{"compound": "orthorhombic BST50 (BaSrTi2O6)", "space_group": "Amm2, no. 38", "system": "[100] axis strained uniaxially by +0.5%", "experiment": "Ba0.5Sr0.5TiO3 (alloy, Pm-3m): optical gap 3.2 eV (film, spin-coated at 8000 rpm on Si, annealed at 850 C, Tauc plot from reflectance)", "method": "rev-vdW-DF2", "calculated band gap [eV]": 2.02}
{"compound": "rock-salt lead selenide", "experiment": "bulk modulus 50 GPa", "method": "rev-vdW-DF2", "bulk modulus [GPa]": 50}
{"compound": "orthorhombic In6AlGaTe8", "space_group": "Amm2, no. 38", "method": "rSCAN", "hole mass (harmonic mean over directions) [m_e]": 0.370}
{"compound": "Mo2VWS8", "space_group": "P-6m2", "method": "PBE+D3(BJ)", "density [g/cm³]": 5.525, "mean distance to the nearest neighbour [Å]": 2.386, "lattice constant a [Å]": 3.148, "lattice constant c [Å]": 23.92, "mean distance from the W site to its 6 nearest neighbours [Å]": 2.406}
{"compound": "8H-zinc sulfide", "system": "ε_biax = -3% in the (0001) plane", "method": "PBEsol", "strain normal to the (0001) plane [%]": 2.002}
{"compound": "orthorhombic SnSiO4", "space_group": "Cmmm, no. 65", "system": "ε_biax = -1% in the (010) plane", "method": "PBEsol", "energy relative to the unstrained cell [meV/atom]": 4.978, "mean in-plane stress, positive in tension [GPa]": -7.637}
{"compound": "CsCl-type CoFe", "system": "at a pressure of 15 GPa", "experiment": "CoFe (Pm-3m) at ambient pressure: volume 11.66 Å³/atom (diffraction)", "method": "r²SCAN", "volume [Å³/atom]": 10.7}
{"compound": "triclinic Y5Al3O12", "space_group": "P-1, no. 2", "method": "PBE0@PBE", "calculated band gap [eV]": 7.78}
{"compound": "baddeleyite-type TaNO", "system": "[001] axis strained uniaxially by -2.4%", "method": "r²SCAN", "mean electron effective mass [m_e]": 0.90}
{"compound": "cubic Ga4Sb3P", "space_group": "P-43m, no. 215", "method": "revTPSS", "remark": "doubtful: it includes the strain energy of another functional's geometry", "formation energy [eV/atom]": -0.11}
{"compound": "cubic strontium hexaboride (SrB6)", "space_group": "Pm-3m, no. 221", "system": "[110] axis strained uniaxially by -2.4%", "method": "vdW-DF-C09", "remark": "without LO-TO splitting", "highest zone-center phonon frequency [cm-1]": 1278}
{"compound": "phosphorus (P)", "system": "2D form, +0.8% in-plane biaxial strain", "method": "PBE", "lowest optical phonon at the zone centre (negative if imaginary) [cm⁻¹]": 143.0}
{"compound": "ZnSn5O6", "system": "2D form", "method": "PBE0@PBE", "remark": "doubtful", "ionization energy [eV]": 6.15}
{"compound": "tetragonal NaKNiF4", "space_group": "I4mm, no. 107", "method": "PBEsol", "remark": "doubtful", "mean electron effective mass [m_e]": 1.49}
{"compound": "monoclinic SrCuOS", "space_group": "Pm, no. 6", "method": "RPBE", "remark": "doubtful: it includes the strain energy of another functional's geometry", "formation energy [eV/atom]": -1.20}
{"compound": "tetragonal LaCeNiO4", "space_group": "I4mm, no. 107", "method": "PET-OMat-S (machine-learned potential)", "remark": "doubtful: it relaxed to a cell whose proportions differ from the given one's by over 8%", "bulk modulus [GPa]": 141}